According to r2SCAN+D4, vanadyl hydroxide in Ima2 has an average volume per atom of 8.3 Å^3/atom.
At the vdW-DF-cx level, LiAuS in Cmcm shows an average volume per atom of 19.1 Å^3/atom. In the lab, LiAuS (Fddd) shows a volume of 18.69 Å³/atom (153 K, diffraction).